Simulation summary

compound & space group & system & functional & remark & atomic volume [Å³/atom] & lab value \\
\hline
KO$_{2}$Y & P6$_{3}$/mmc, #194 & - & MACE-MPA-0 (machine-learned potential) & - & 16.6 & - \\
Al$_{3}$As$_{2}$InSb$_{2}$ & Cm, #8 & - & DFT (LDA) & - & 26.5 & - \\
ordered Mg$_{0.5}$Zn$_{0.5}$O & P3m1, #156 & superlattice with a 2 + 2 repeat & rigid-ion Morse (force field) & - & 11.8 & - \\
Ir$_{3}$Mg & Imm2, #44 & - & DFT-PBEsol & - & 14.2 & - \\
IrCo7 & Fm-3m & - & PET-OMat-S (machine-learned potential) & - & 11.5 & - \\
HfTi3Pd2 & P4mm & - & DFT-r2SCAN & - & 16.8 & - \\
HfZr2C2 & C2/m & - & DFT-PBEsol & doubtful: it relaxed to a cell whose proportions differ from the given one's by over 8% & 15.0 & - \\
GaLiPtZr & F$\bar{4}$3m, #216 & - & PET-OMat-S+D3(BJ) (machine-learned potential) & - & 15.3 & - \\
Rb2AuI & Cmcm & - & DFT-PBEsol & - & 41.8 & - \\
MoTaTiW & Cmm2, #35 & - & r2SCAN+SOC & - & 16.3 & - \\
PdRu & P$\bar{3}$m1, #164 & - & DFT (LDA) & - & 13.7 & - \\
ordered Bi$_{2}$S$_{2.5}$Te$_{0.5}$ & C2/m, #12 & - & HSE03 & - & 32.0 & - \\
CoFeGaV & F$\bar{4}$3m, #216 & - & SevenNet-0 (machine-learned potential) & - & 11.8 & - \\
ordered Sn$_{0.25}$Si$_{0.25}$Ge$_{0.5}$ & R3m, #160 & +3% (0001) biaxial strain & rev-vdW-DF2 & - & 26.9 & - \\
orthorhombic tridymite (silicon(IV) oxide) & C222$_{1}$, #20 & uniaxial strain ε = +0.8% along [100] & DFT-r2SCAN & - & 15.0 & unstrained SiO2 (C2221): volume 15.08 Å³/atom (diffraction) \\
ZnMoO$_{4}$ (zinc molybdenum oxide) & I4$_{1}$/a, #88 & - & B1WC & - & 10.9 & ZnMoO4 (P-1): volume 14.27 Å³/atom (diffraction) \\
FeNi$_{2}$RuY$_{4}$ & I4/mmm, #139 & - & DFT-HSE06 & - & 19.2 & - \\
KLaS$_{2}$ (potassium lanthanum sulfide) & R$\bar{3}$m, #166 & uniaxial strain ε = -1.5% along [1$\bar{1}$00] & PET-OMat-S (machine-learned potential) & - & 29.2 & unstrained KLaS2 (R-3m): volume 28.79 Å³/atom (300 K, diffraction) \\
CsLiHgTe2 & I-4m2 & - & DFT-HSE06 & - & 34.4 & - \\
Mo$_{2}$C (molybdenum hemicarbide) & P$\bar{3}$1m, #162 & - & PET-OMAD-S (machine-learned potential) & - & 12.2 & - \\
Ti2SbP & P63/mmc & - & PET-OMAD-S (machine-learned potential) & - & 17.5 & - \\
RhSc$_{2}$Zn & Fm$\bar{3}$m, #225 & - & DFT-PBEsol & - & 17.0 & - \\
MgNTi$_{3}$ & Pm$\bar{3}$m, #221 & - & DFT-r2SCAN & - & 14.6 & - \\
Si4C3Ge & P-43m & +3% biaxial strain in the (001) plane & MACE-MPA-0 (machine-learned potential) & - & 13.1 & - \\